First-principles data

- YAgOS (space group R-3m), keeping the YAgOSe lattice: GW (G₀W₀@HSE06) calculated minimum direct energy gap 2.119 eV
- Sr2AlTaO6 (space group R-3), keeping the Ca2AlTaO6 lattice: vdW-DF3-opt2 calculated minimum direct energy gap 3.836 eV
- Sc2AlN3 (space group Immm): LDA calculated minimum direct energy gap 1.474 eV
- KLiGeF6 (space group P312): SOGGA11 calculated minimum direct energy gap 6.711 eV
- Sn3O4 (space group P2_1/c): LDA calculated minimum direct energy gap 2.194 eV
- Au2HgSiS2Se2 (space group C2), keeping the Ag2HgSiS2Se2 lattice: PBEsol+D3(BJ) calculated minimum direct energy gap 1.381 eV
- Sb2Se5 (space group Fdd2): GW (G₀W₀@PBEsol) calculated minimum direct energy gap 2.138 eV
- KTaO3 (space group R-3): DSH calculated minimum direct energy gap 7.848 eV; vs expt.: KTaO3 (Pm-3m): smallest direct gap = 4.35 eV (single crystal, spectroscopic ellipsometry)
- zinc-blende MgSe (space group F-43m), +1.6% biaxial strain in the (001) plane, other dimensions held: HSE06 calculated minimum direct energy gap 3.467 eV; vs expt.: unstrained MgSe (zincblende, F-43m): band gap = 4.0 eV
- Mg6SeTe5 (space group R3), biaxial ε_∥ = +3%, (10-10) plane: HSE06 calculated minimum direct energy gap 2.788 eV, E_strain 11.02 meV/atom, mean in-plane normal stress in the tension-positive convention 1.837 GPa
- w-InN: PBE0 calculated minimum direct energy gap 1.266 eV; vs expt.: band gap = 0.7 eV (300 K, direct)
- CuAu-ordered AgInSe2: HISS calculated minimum direct energy gap 1.190 eV, harmonic average of the effective mass of holes over crystal directions 0.284 m₀; vs expt.: AgInSe2 (I-42d): band gap = 1.23 eV (approximate)
- WO3 (space group P-42_1m), biaxial ε_∥ = -2.25%, (100) plane: HISS calculated minimum direct energy gap 3.541 eV, E_strain 3.946 meV/atom, mean in-plane normal stress in the tension-positive convention -3.645 GPa; vs expt.: unstrained WO3 (P21/c): smallest direct gap = 3.5 eV (direct optical gap, photoelectrochemical)
- Pb3Si5 (space group I-42m), on the lattice of Sn3Si5: HSE12 calculated minimum direct energy gap 0.917 eV
- CaHfO3 (space group R-3): DD-RSH-CAM calculated minimum direct energy gap 8.198 eV
- MgCd2HgTe4 (space group P-42m), 3 GPa: HSE06 calculated minimum direct energy gap 1.636 eV
- HfSnPtSe6 (space group R3), +2.4% biaxial strain in the (0001) plane: HSEsol calculated minimum direct energy gap 1.434 eV
- HgMg3S2Se2 (space group Pmm2): HSE06 calculated minimum direct energy gap 2.308 eV
- K2Li2Cd2Se3S (space group C2): HISS+SOC calculated minimum direct energy gap 2.814 eV
- NaAg4Br5 (space group I4/mmm), biaxial ε_∥ = -1.6%, (001) plane: DD-RSH-CAM calculated minimum direct energy gap 4.673 eV
- chalcopyrite CuBSe2 (space group I-42d), -3% biaxial strain in the (100) plane: HISS+SOC calculated minimum direct energy gap 2.466 eV, E_strain 15.87 meV/atom, mean in-plane normal stress in the tension-positive convention -5.165 GPa
- Ruddlesden-Popper Ba2ZrO4, biaxial ε_∥ = -3%, (001) plane: evGW@r2SCAN calculated minimum direct energy gap 5.270 eV
- ZnGa2Te4 (space group P-42m): PBEsol calculated minimum direct energy gap 0.619 eV; vs expt.: ZnGa2Te4 (defect chalcopyrite, I-4): band gap = 1.35 eV (298 K, structure uncertain)
- Na2CdSnO4 (space group I-4): HSE06 calculated minimum direct energy gap 3.135 eV
- BaIn2TeSe3 (space group C2), biaxial ε_∥ = -2%, (100) plane: MVS calculated minimum direct energy gap 2.653 eV
- C5P4 (space group R3c), 1 GPa: HSE06+D3(BJ) calculated minimum direct energy gap 3.167 eV
- RbCdInCl6 (space group P312): PBEsol0+SOC calculated minimum direct energy gap 5.641 eV
- TlPbGaCl6 (space group P3): MS2 calculated minimum direct energy gap 3.616 eV
- rhombohedral Bi2Te3, -3.6% uniaxial strain parallel to [1-100]: HSE06+D3 calculated minimum direct energy gap 0.876 eV, E_strain 7.056 meV/atom, uniaxial stress σ (positive in tension) -1.876 GPa; vs expt.: unstrained Bi2Te3 (R-3m): smallest direct gap = 0.18 eV
- GaAl2As3 (space group I-4m2), biaxial ε_∥ = +2.4%, (110) plane: HSE06 calculated minimum direct energy gap 1.911 eV
- Ag2GeTe3 (space group Cmc21), on the lattice of Ag2SiTe3: HSE06 calculated minimum direct energy gap 0.763 eV
- α-CaF2, [110], [001] shear strain component = +2.25%: HSE06 calculated minimum direct energy gap 9.568 eV, E_strain 0.750 meV/atom, tangential stress 0.725 GPa; vs expt.: unstrained CaF2 (Fm-3m): smallest direct gap = 12.1 eV (far-UV reflectance)